Simulation summary

Formula, Symmetry, Case, Theory, Remark, Result, lab value
4H-SiC, P63mc, +2.4% uniaxial strain along [1-100], PBE, -, directional harmonic mean hole mass ⟨1/mh*⟩⁻¹ 0.702 m₀; ΔE vs. the undeformed cell 8.441 meV/atom; uniaxial stress σ (positive in tension) 10.73 GPa, "unstrained SiC (4H, P63mc): hole mass = 1 m_e (density-of-states)"
LiZnSb, P6_3mc, -, LDA, -, directional harmonic mean hole mass ⟨1/mh*⟩⁻¹ 0.134 m₀, -
Sn2PtS5Se, P3m1, uniaxially strained by -0.5% along [0001], PBE+D3(BJ), -, atomic volume 21.1 Å^3/atom, -
Zr2NbN3, P-3m1, under biaxial strain of -1% in the (0001) plane, PBEsol, -, perpendicular strain ε⊥ along the (0001) normal 0.981 %, -
SrO, P6_3/mmc, P63/mmc starting geometry, PBE0@PBE, -, theoretical Eg (direct) 5.492 eV, "SrO (Fm-3m): smallest direct gap = 5.79 eV (at X, at an unstated temperature, by optical measurements, on a single crystal)"
MgGe2HfO5, P3m1, -, rev-vdW-DF2, -, heat of formation -2.14 eV/atom, -
HfSTe, -, "sheet, +0.75% biaxial strain in its plane", PBE, doubtful, conduction band minimum below the vacuum level 5.21 eV, -
MnS2, Pnnm, uniaxially strained by +1.5% along [100], PBEsol, -, atomic volume 13.6 Å^3/atom, unstrained MnS2 (Pa-3): volume = 18.76 Å³/atom (diffraction)
Cd2PbSSe2, I-4m2, -, r²SCAN, -, "minimum optical phonon frequency ω_min at the Γ point (imaginary modes negative) 18.26 cm^-1; ⟨ε∞⟩ 6.558; n_avg (long-wavelength limit, mean over directions) 2.561", -
CaAgCoAs2, I-4m2, "biaxially strained by -1.5% in the (001) plane, cell otherwise fixed", AM05, -, average DOS within approximately ±0.4 eV of the Fermi level 0.715 states/eV per atom; largest on-site spin moment 1.052 μB, -
MoAl2, I4_1/amd, under biaxial strain of +2% in the (001) plane, PBE, -, perpendicular strain ε⊥ along the (001) normal -2.254 %, -
ordered InTe0.5Se0.5, P3m1, -, LDA, -, heat of formation -0.37 eV/atom, -